- Sn$_3$CdTe$_4$ [Pm$\bar{3}$m]: PET-OMat-S (machine-learned potential) bulk modulus 40 GPa
- La5N4P [C2/m]: PET-MAD-S 1.6 (machine-learned potential) bulk modulus 95 GPa
- ordered Cd$_{0.6}$Hg$_{0.2}$Zn$_{0.2}$Se [Cc]: Stillinger-Weber (force field) bulk modulus 56 GPa
- Rh [Fm-3m]: DFT (PBE) bulk modulus 260 GPa; vs measured: bulk modulus = 282 GPa (fcc)
- ordered AgIn$_{0.5}$Ga$_{0.5}$O$_2$ [P2/m]: MACE-MPA-0 (machine-learned potential) bulk modulus 113 GPa
- Zr$_7$P$_4$O$_8$ [P$\bar{1}$]: SevenNet-l3i5 (machine-learned potential) bulk modulus 113 GPa
- Mo$_2$WReS$_8$ [P$\bar{6}$m2]: GFN1-xTB (tight binding) (remark: doubtful: it relaxed to a cell whose proportions differ from the given one's by over 8%) bulk modulus 57 GPa
- Sn$_8$Pd$_5$Au$_3$ [Pm]: MACE-MPA-0 (machine-learned potential) bulk modulus 84 GPa
- ordered AgCuSe$_{0.5}$Te$_{0.5}$ [P4mm]: PET-OMAD-S (machine-learned potential) bulk modulus 74 GPa
- CuCdZn4O6 [R3]: CHGNet 0.3.0 (machine-learned potential) bulk modulus 106 GPa
- rock salt InN [Fm$\bar{3}$m]: DFT-LDA bulk modulus 194 GPa; vs measured: bulk modulus = 170 GPa
- ordered BaSe$_{0.75}$S$_{0.25}$ [Pm$\bar{3}$m]: MACE-MPA-0 (machine-learned potential) bulk modulus 42 GPa